{"compound": "C6H6N2O5", "space_group": "P21/c", "system": "at a pressure of 2 GPa", "method": "r2SCAN+rVV10", "calculated direct gap Eg,dir [eV]": 2.856}
{"compound": "beta-O7Si2Y2", "space_group": "C2/m", "observed": "shear modulus = 65 GPa, Young's modulus = 188 GPa (beta (type C), ceramic, 300 K, nanoindentation), Poisson's ratio = 0.32", "method": "PBEsol", "arithmetic mean of the Voigt and Reuss shear moduli [GPa]": 59.50, "aggregate Young's modulus Y (VRH) [GPa]": 157.0, "Poisson's ratio (Hill)": 0.319, "speed of sound (longitudinal, polycrystalline) [km s⁻¹]": 7.457, "polycrystalline shear wave velocity [km s⁻¹]": 3.842}
{"compound": "BaIn6Sn2", "space_group": "P4/mmm", "method": "r2SCAN", "average volume per atom [A^3/atom]": 29.5}
{"compound": "Ag3Pd12Sn", "space_group": "P4/mmm", "method": "MACE-MPA-0 (machine-learned potential)", "c44 [GPa]": 66.15, "Poisson's ratio (Hill)": 0.354, "speed of sound (longitudinal, polycrystalline) [km s⁻¹]": 4.087, "polycrystalline shear wave velocity [km s⁻¹]": 1.944, "Debye temperature from elastic constants [K]": 257.3}
{"compound": "O8Si3Ti", "space_group": "P2/m", "method": "revTPSS", "average volume per atom [A^3/atom]": 8.6}
{"compound": "Co4PdPt", "space_group": "P3m1", "method": "PET-OMat-S (machine-learned potential)", "arithmetic mean of the Voigt and Reuss shear moduli [GPa]": 78.67, "aggregate Young's modulus Y (VRH) [GPa]": 208.1, "c11 [GPa]": 338.4, "c12 [GPa]": 151.1, "c13 [GPa]": 116.4, "c33 [GPa]": 321.7}
{"compound": "HfTiZr4Ga4", "space_group": "P4/m", "method": "HSE06", "E_form [eV atom⁻¹]": -0.61}
{"compound": "As2Te3W", "space_group": "P-3m1", "method": "LDA", "remark": "doubtful: it includes the strain energy of another functional's geometry", "E_form [eV atom⁻¹]": 0.34}
{"compound": "AgCuBi2O2Se2", "space_group": "P-4m2", "method": "r2SCAN", "calculated direct gap Eg,dir [eV]": 0.794}
{"compound": "CrRu2", "space_group": "C2/m", "system": "(001) in-plane biaxial strain of +2.4%, no out-of-plane cell relaxation", "method": "rev-vdW-DF2", "average DOS within approximately ±0.2 eV of the Fermi level [states/eV per atom]": 1.096}
{"compound": "Cl3V", "space_group": "C2/m", "observed": "Cl3V (R-3): band gap = 2.08 eV (film, 1 layer, 4.3 K, scanning tunnelling spectroscopy)", "method": "rVV10", "calculated E_gap [eV]": 0.00}
{"compound": "ordered Cd0.5Zn0.5Se", "space_group": "Pmc21", "method": "LDA", "remark": "doubtful: it includes the strain energy of another functional's geometry", "E_form [eV atom⁻¹]": -0.57}
{"compound": "AuGeInS4", "space_group": "I-4", "method": "PBEsol", "calculated direct gap Eg,dir [eV]": 0.908}
{"compound": "Ba2FeO6Ta", "space_group": "P4/mmm", "system": "ε_biax = +0.8% in the (001) plane", "method": "r2SCAN", "remark": "not the ground state", "lattice strain perpendicular to the (001) planes [%]": -0.761}
{"compound": "NaLaZr2O6", "space_group": "R3", "system": "-2.25% uniaxial strain along [1-100], other dimensions held", "method": "r2SCAN", "electron effective mass m* [m0]": 1.30}
{"compound": "Ag3Ga2Se6Tl", "space_group": "I-4", "method": "r2SCAN", "average volume per atom [A^3/atom]": 26.3}
{"compound": "Li3MgRh4Zn4", "space_group": "Cm", "method": "HSE06", "calculated E_gap [eV]": 0.00}
{"compound": "AlBiIn5P5", "space_group": "P3m1", "method": "TM", "remark": "doubtful: it includes the strain energy of another functional's geometry", "E_form [eV atom⁻¹]": -0.10}
{"compound": "Ti4FeRh", "space_group": "P4/mmm", "system": "-1.5% uniaxial strain along [110]", "method": "PET-OMat-S (machine-learned potential)", "average volume per atom [A^3/atom]": 14.7}
{"compound": "CFe2LaZn2", "space_group": "P4/mmm", "system": "using the LaRu2Zn2C cell parameters", "method": "HSE12", "remark": "doubtful", "c11 [GPa]": 15.85, "c12 [GPa]": 137.0, "c13 [GPa]": 62.89, "c33 [GPa]": 199.5, "c44 [GPa]": 72.62}
{"compound": "face-centered cubic Pt", "system": "-3.6% uniaxial deformation along [001]", "observed": "unstrained Pt (Fm-3m): volume = 15.09 Å³/atom (diffraction)", "method": "BLYP", "average volume per atom [A^3/atom]": 16.5}
{"compound": "ordered Co2Ge0.5Si0.5", "space_group": "P4/mmm", "method": "LDA", "total magnetic moment per atom [μB per atom]": 0.16}
{"compound": "BaIn2", "space_group": "Imma", "method": "r2SCAN+rVV10", "E_form [eV atom⁻¹]": -0.67}
{"compound": "CdHg2SSe2", "space_group": "Imm2", "method": "Stillinger-Weber (force field)", "arithmetic mean of the Voigt and Reuss shear moduli [GPa]": 24.59, "aggregate Young's modulus Y (VRH) [GPa]": 64.34, "Poisson's ratio (Hill)": 0.308, "speed of sound (longitudinal, polycrystalline) [km s⁻¹]": 3.507, "polycrystalline shear wave velocity [km s⁻¹]": 1.845, "Debye temperature from elastic constants [K]": 204.8}
{"compound": "Al4NiTi", "space_group": "F222", "method": "MACE-MPA-0 (machine-learned potential)", "E_form [eV atom⁻¹]": -0.28}
{"compound": "MoNb2Se4Te2", "space_group": "P3m1", "method": "LDA", "remark": "doubtful: it includes the strain energy of another functional's geometry", "E_form [eV atom⁻¹]": -0.67}
{"compound": "Co4GeMn3", "space_group": "Cmcm", "method": "PBEsol+DMFT", "highest long-lived on-site d-electron moment in the paramagnetic (PM) phase [Bohr magnetons]": 3.374, "highest instantaneous on-site magnetic moment of the d electrons [Bohr magnetons]": 3.568}
{"compound": "Hf4NbS8Te2", "space_group": "P3m1", "system": "+2% uniaxial deformation along [11-20]", "method": "rVV10", "average DOS within approximately ±0.4 eV of the Fermi level [states/eV per atom]": 0.326, "energy relative to the unstrained structure [meV per atom]": 3.101, "uniaxial normal stress (compression negative) [GPa]": 2.061}
{"compound": "Ru2Ge", "space_group": "P-62m", "method": "r2SCAN", "E_form [eV atom⁻¹]": 0.04}
{"compound": "Co6Fe5In", "space_group": "Immm", "method": "r2SCAN", "average DOS within approximately ±0.4 eV of the Fermi level [states/eV per atom]": 0.264, "spin polarization near EF [%]": 9.41, "largest single-site spin moment (m_max) [Bohr magnetons]": 3.112}
{"compound": "Ni4CuIn", "space_group": "F-43m", "method": "HSE06", "calculated E_gap [eV]": 0.00}
{"compound": "AlMo5Ti4", "space_group": "P4/mmm", "method": "PBEsol", "average volume per atom [A^3/atom]": 15.2}